r²SCAN+D3(BJ) run on HfTi2Te6 (#162), +1.2% (0001) biaxial strain (remark: doubtful: the average over energy may be far from the value at the Fermi level itself, and can even change the other way) finished: D(E) averaged from about 0.2 eV below to about 0.2 eV above E_F = 0.404 states/eV per atom
DFT (PBEsol) run on Hf4ZrRh (P4/mmm), +1% uniaxial strain along [001], other dimensions held finished: D(E) averaged from about 0.2 eV below to about 0.2 eV above E_F = 1.019 states/eV per atom, strain energy per atom = 0.648 meV per atom, uniaxial stress (tension positive) = 1.389 GPa
DFT (PBEsol) run on Ba2RuZnN (#123) finished: D(E) averaged from about 0.2 eV below to about 0.2 eV above E_F = 0.520 states/eV per atom, Hill-averaged shear modulus G_H = 30.28 GPa, modulus of elasticity (Hill average) = 78.28 GPa, elastic modulus C11 = 105.4 GPa, elastic modulus C12 = 12.65 GPa, elastic modulus C13 = 26.85 GPa
r2SCAN meta-GGA run on Ga4Sb3N (#221) (remark: doubtful) finished: D(E) averaged from about 0.2 eV below to about 0.2 eV above E_F = 0.515 states/eV per atom
WC run on Hf2Ti2Si3 (#12) finished: D(E) averaged from about 0.2 eV below to about 0.2 eV above E_F = 0.618 states/eV per atom
r²SCAN+SOC run on A15 trimolybdenum silicide (#223) finished: D(E) averaged from about 0.2 eV below to about 0.2 eV above E_F = 0.469 states/eV per atom
r2SCAN meta-GGA run on WRu3CoSi5 (#99), -1.2% (001) biaxial strain finished: D(E) averaged from about 0.2 eV below to about 0.2 eV above E_F = 0.448 states/eV per atom, strain energy per atom = 4.895 meV per atom, average in-plane stress (σ_xx + σ_yy)/2 (tensile > 0) = -5.589 GPa
DFT (PBEsol) run on HfMgTi2As2 (#107) (remark: doubtful: the average over energy may be far from the value at the Fermi level itself, and can even change the other way) finished: D(E) averaged from about 0.2 eV below to about 0.2 eV above E_F = 0.969 states/eV per atom
r2SCAN meta-GGA run on 211 MAX phase Hf2AlC finished: D(E) averaged from about 0.2 eV below to about 0.2 eV above E_F = 0.271 states/eV per atom, Hill-averaged shear modulus G_H = 115.0 GPa, modulus of elasticity (Hill average) = 272.7 GPa, elastic modulus C11 = 308.9 GPa, elastic modulus C12 = 65.97 GPa, elastic modulus C13 = 68.94 GPa
DFT-LDA run on Ba2CuF6 (I4/mmm) finished: D(E) averaged from about 0.2 eV below to about 0.2 eV above E_F = 0.362 states/eV per atom, largest on-site spin moment = 0.001 μ_B
r2SCAN meta-GGA run on A15 V3Ir (#223), [110], [001] shear strain component = +4.5% (remark: doubtful) finished: D(E) averaged from about 0.2 eV below to about 0.2 eV above E_F = 0.616 states/eV per atom
BEEF-vdW run on TiNb2TaC4 (#10) finished: D(E) averaged from about 0.2 eV below to about 0.2 eV above E_F = 0.345 states/eV per atom
WC run on Ti3Co2Cu (P-3m1) finished: D(E) averaged from about 0.2 eV below to about 0.2 eV above E_F = 1.042 states/eV per atom, spin polarization around the Fermi energy = 24.89 %, largest on-site spin moment = 0.638 μ_B
r2SCAN meta-GGA run on Cu2AuAl (#123) finished: D(E) averaged from about 0.2 eV below to about 0.2 eV above E_F = 0.302 states/eV per atom, ⟨v_F⟩ = 9.761 10⁵ m/s, elastic modulus C11 = 142.4 GPa, elastic modulus C12 = 146.8 GPa, elastic modulus C13 = 144.8 GPa, elastic modulus C33 = 193.6 GPa
r2SCAN meta-GGA run on V3Ru3Ga2 (R3m) (remark: doubtful: the average over energy may be far from the value at the Fermi level itself, and can even change the other way) finished: D(E) averaged from about 0.2 eV below to about 0.2 eV above E_F = 0.555 states/eV per atom
optPBE-vdW run on CoIr2Ge4 (C2/m) finished: D(E) averaged from about 0.2 eV below to about 0.2 eV above E_F = 0.396 states/eV per atom, spin polarization around the Fermi energy = -11.06 %, largest on-site spin moment = 0.432 μ_B
BEEF-vdW run on LaCo2Ga (#194), with the lattice vectors of LaPd2Ga (remark: doubtful) finished: D(E) averaged from about 0.2 eV below to about 0.2 eV above E_F = 1.239 states/eV per atom
DFT-LDA run on PSO (#139) finished: D(E) averaged from about 0.2 eV below to about 0.2 eV above E_F = 0.140 states/eV per atom
DFT (PBEsol) run on TiFe4Ir (F-43m), spins up-up-down-down finished: D(E) averaged from about 0.2 eV below to about 0.2 eV above E_F = 1.450 states/eV per atom, largest on-site spin moment = 1.350 μ_B, energy relative to the FM-initialized state = 98.30 meV per Fe atom
BEEF-vdW run on MnNi2Al4 (#166) finished: D(E) averaged from about 0.2 eV below to about 0.2 eV above E_F = 0.615 states/eV per atom, spin polarization around the Fermi energy = -63.54 %, largest on-site spin moment = 1.915 μ_B
N12 run on Cd4SnSTe2Se2 (#12) finished: D(E) averaged from about 0.2 eV below to about 0.2 eV above E_F = 0.141 states/eV per atom
rSCAN run on AgBi (#63) finished: D(E) averaged from about 0.2 eV below to about 0.2 eV above E_F = 0.437 states/eV per atom, ⟨v_F⟩ = 9.765 10⁵ m/s
DFT (PBEsol) run on MoIr3 (P63/mmc), +3% uniaxial strain along [1-100] finished: D(E) averaged from about 0.2 eV below to about 0.2 eV above E_F = 0.612 states/eV per atom, strain energy per atom = 20.22 meV per atom, uniaxial stress (tension positive) = 15.04 GPa
HSE06 hybrid DFT run on Pd2AuAgSn4 (#164), uniaxial strain ε = +0.5% along [0001] finished: D(E) averaged from about 0.2 eV below to about 0.2 eV above E_F = 0.293 states/eV per atom
r²SCAN-L run on CaRhSe3 (#63) finished: D(E) averaged from about 0.2 eV below to about 0.2 eV above E_F = 0.550 states/eV per atom
HSE06 hybrid DFT run on ordered Hf2TiSi0.5Ge1.5 (#38), uniaxial strain ε = +2.4% along [100] finished: D(E) averaged from about 0.2 eV below to about 0.2 eV above E_F = 0.586 states/eV per atom, strain energy per atom = 6.010 meV per atom, uniaxial stress (tension positive) = 4.348 GPa
TPSS run on TiNi6Sb (#123) finished: D(E) averaged from about 0.2 eV below to about 0.2 eV above E_F = 0.522 states/eV per atom
r2SCAN meta-GGA run on TaWMo4CuIr (#25) (remark: doubtful: the average over energy may be far from the value at the Fermi level itself, and can even change the other way) finished: D(E) averaged from about 0.2 eV below to about 0.2 eV above E_F = 1.084 states/eV per atom
DFT (PBEsol) run on UAl2 (Fd-3m), +3% uniaxial strain along [001] finished: D(E) averaged from about 0.2 eV below to about 0.2 eV above E_F = 1.829 states/eV per atom, spin polarization around the Fermi energy = 39.83 %, largest on-site spin moment = 2.044 μ_B, strain energy per atom = 9.717 meV per atom, uniaxial stress (tension positive) = 5.398 GPa
r2SCAN meta-GGA run on Zr2NbFe2 (#71) finished: D(E) averaged from about 0.2 eV below to about 0.2 eV above E_F = 0.918 states/eV per atom
r²SCAN+rVV10 run on HfGaIr2 (#225) finished: D(E) averaged from about 0.2 eV below to about 0.2 eV above E_F = 0.987 states/eV per atom, ⟨v_F⟩ = 2.741 10⁵ m/s
PBEsol+SOC run on Heusler TaCo2Al, biaxially strained by +1% in the (001) plane, cell otherwise fixed finished: D(E) averaged from about 0.2 eV below to about 0.2 eV above E_F = 0.447 states/eV per atom, largest on-site spin moment = 0.981 μ_B, highest atom-resolved orbital moment m_L in absolute value = 0.056 μ_B; vs measured: unstrained TaCo2Al (Fm-3m): ordered moment = 0.75 μB (for Co)